Sn4PbTe5 (space group R-3m, no. 166) by LAK (remark: doubtful: it includes the strain energy of another functional's geometry) -> ΔHf -0.19 eV/atom
AlFe4VSi2 (space group R-3m, no. 166), -1.5% biaxial strain parallel to (10-10) by LDA -> calculated minimum direct energy gap 0.252 eV
SnKFI2 (space group P21/m, no. 11), -3% biaxial strain parallel to (001) by PBEsol+D3 -> calculated Eg 2.57 eV
ZnTiN2 (space group I-42d) by PET-OMat-S (machine-learned potential) -> cell volume per atom 12.3 Å3/atom
KAgSbCl6 (space group C2), on the lattice of KAgBiCl6 by LDA (remark: doubtful: the average over energy may be far from the value at the Fermi level itself, and can even change the other way) -> average DOS within approximately ±0.2 eV of the Fermi level 0.758 states/eV per atom
Cu2Ni3La (space group P6/mmm, no. 191) by r2SCAN -> cell volume per atom 14.4 Å3/atom
GaPtCaBa (space group R3m, no. 160) by r2SCAN -> ΔHf -0.72 eV/atom
ordered CaZn2STe0.5Se1.5 (space group C2, no. 5) by r2SCAN -> Ca-site bond length averaged over the 4 nearest neighbours 2.746 Å
molybdenum trisulphide (space group P4/ncc, no. 130) by LDA (remark: doubtful: it includes the strain energy of another functional's geometry) -> ΔHf -0.47 eV/atom; vs experiment: MoS3 (phase not stated): formation enthalpy = -0.663 eV/atom (298 K)
ZnNiRuY2 (space group Imm2, no. 44), +2% biaxial strain parallel to (001) by MACE-MPA-0 (machine-learned potential) -> lowest zone-center optical phonon frequency (negative if imaginary) 88.51 1/cm
Al4MgCa (space group F-43m, no. 216) by PET-OMAD-S (machine-learned potential) -> ΔHf -0.16 eV/atom
ordered La3CuSi0.5Ge0.5Se7 (space group P3, no. 143), -3.6% strain along [1-100], no Poisson relaxation by PBEsol -> energy difference ΔE with respect to the unstrained lattice 10.51 meV per atom, uniaxial stress (+ tensile, − compressive) -3.910 GPa
SnGe5Pb2 (space group Cmm2) by LAK (remark: doubtful: it includes the strain energy of another functional's geometry) -> ΔHf 0.19 eV/atom
Cs2KAlCl6 (space group Fm-3m) by r2SCAN -> cell volume per atom 30.1 Å3/atom
TlBiSe3 (space group R3m, no. 160), keeping the BiInSe3 lattice by HSE06+D3(BJ) -> calculated Eg 0.48 eV
RuTaWV (space group F-43m, no. 216) by HSE06 -> average DOS within approximately ±0.2 eV of the Fermi level 0.378 states/eV per atom
RuMn2Cr (space group Fm-3m, no. 225) by OFR2 (remark: doubtful) -> ΔHf 0.00 eV/atom
Zn2RhGd3 (space group P4/mmm, no. 123) by LDA -> average DOS within approximately ±0.2 eV of the Fermi level 0.676 states/eV per atom, spin polarisation of the electronic states near the Fermi level -2.11 %, largest on-site spin moment 7.434 μ_B
fergusonite YNbO4 (space group C2/c) by HSE06 -> calculated Eg 5.24 eV; vs experiment: band gap = 4.1 eV (powder, absorption edge and luminescence excitation)
WZnSrBaO6 (space group F-43m, no. 216) by LDA+U (remark: without LO-TO splitting) -> highest phonon wavenumber at q = 0 (without LO–TO splitting) 863 1/cm
ordered Mg0.5Zn0.5O (space group R-3m, no. 166), strained +1.8% in shear between [0001] and [11-20] by r2SCAN+rVV10 -> calculated Eg 3.30 eV; vs experiment: Mg0.5Zn0.5O (alloy, P63mc): band gap = 4.5 eV (film)
AlNiSb (space group F-43m, no. 216) by HSE06 -> cell volume per atom 17.1 Å3/atom
InRhTiMg (space group F-43m, no. 216) by TM -> ΔHf -0.42 eV/atom
LaLiSTe (space group P3m1, no. 156) by HSE06 -> cell volume per atom 29.4 Å3/atom